First-principles data

SOGGA11 run on Fe6InPb5 (space group Imm2) finished: computed band gap E_g = 0.0 eV
PBEsol run on Al2MnTe4 (space group I-42m), sheared by +3.38% between the [001] and [110] axes finished: net spin moment = 0.0 μ_B/atom
PBEsol run on delafossite CuInO2 (space group R-3m), +1.5% uniaxial strain along [11-20] finished: strain energy per atom = 1.212 meV/atom, σ (uniaxial, tension positive) = 1.888 GPa
r2SCAN run on calcium orthosilicate (space group Fddd) finished: density = 3.119 g/cc, average nearest-neighbor distance ⟨d_NN⟩ = 1.829 angstrom, unit-cell parameter a = 6.139 angstrom, b = 9.808 angstrom, lattice parameter c = 12.18 angstrom, average nearest-neighbor distance at the 6-coordinate Ca site = 2.378 angstrom; vs measured: Ca2SiO4 (β (larnite), P21/c): density = 3.326 g/cm³ (single crystal, single-crystal diffraction)
r2SCAN run on Bi4O4Te3 (space group Amm2) finished: density = 8.723 g/cc, average nearest-neighbor distance ⟨d_NN⟩ = 2.498 angstrom, unit-cell parameter a = 8.820 angstrom, b = 3.989 angstrom, lattice parameter c = 13.88 angstrom, avg. 1NN shell distance (Te site) = 3.220 angstrom
LDA run on cubic LaAlO3 (space group Pm-3m) finished: heat of formation = -3.7 eV/atom; vs measured: La2Al2O6 (R-3c): formation enthalpy = -3588 kJ/mol (298 K)
r2SCAN run on B35 iron monogermanide, ε_biax = -1.5% in the (10-10) plane finished: density of states within about 0.2 eV of the Fermi energy = 0.538 states/eV per atom, spin polarization near the Fermi level = -0.15 %, highest spin magnetic moment among all atomic sites = 2.315 Bohr magnetons, strain energy per atom = 4.890 meV/atom, mean in-plane stress (negative in compression) = -3.813 GPa; vs measured: unstrained FeGe (P6/mmm): ordered moment = 1.6 μB (single crystal, for Fe, 4.2 K, single-crystal neutron diffraction)
HSE06 run on ordered HgMnS1.5Te0.5 (space group Pm) finished: net spin moment = 0.0 μ_B/atom